DFT results

r2SCAN gives the Co-Pd compound CoPd₅ in Cmmm (under 2.5 GPa pressure) a lattice parameter a of 3.834 Å, a unit-cell edge length b of 11.58 Å, a unit-cell parameter c of 3.862 Å, a ρ of 11.45 g/cm^3, a mean distance to the closest neighbouring atom of 2.688 Å and a shortest Co–neighbor distance in the first coordination shell of 2.681 Å.
WC gives ordered Mg₀.₅Cd₀.₅Te in P4̄m2 a V/N of 34.2 A^3/atom.
r2SCAN predicts that NaRhS2 in P-3m1 has a Debye temperature derived from elastic moduli of 387.4 K.
PBEsol predicts that nickel(II) molybdate in Cmcm (ferromagnetic alignment) has a maximum local spin moment of 1.509 μB. In the lab, NiMoO4 (C2/m) shows an ordered moment of 1.45 μB (for Ni, 1.5 K, neutron powder diffraction).
HSE06 gives copper iron disulfide in P4̄m2 (lattice parameters set to CuAlS₂ values) a maximum local spin moment of 3.924 μB. Measurements on unstrained CuFeS2 (chalcopyrite, I-42d) find an ordered moment of 3.9 μB (for Fe).
PET-OMAD-S (machine-learned potential) predicts that MgTiCl6 in P3 has a bulk modulus B_0 of 13 GPa.
SevenNet-0 (machine-learned potential) gives CuFeAg₂P₂O₈ in P4̄ (under uniaxial strain of -1.5% in the [001] direction) (remark: doubtful: it relaxed to a cell whose proportions differ from the given one's by over 8%) a V/N of 14.4 A^3/atom.
AM05 gives CsScH2P2O8 in P21/c (remark: doubtful) a hole conductivity effective mass (directional harmonic mean) of 2.792 m₀.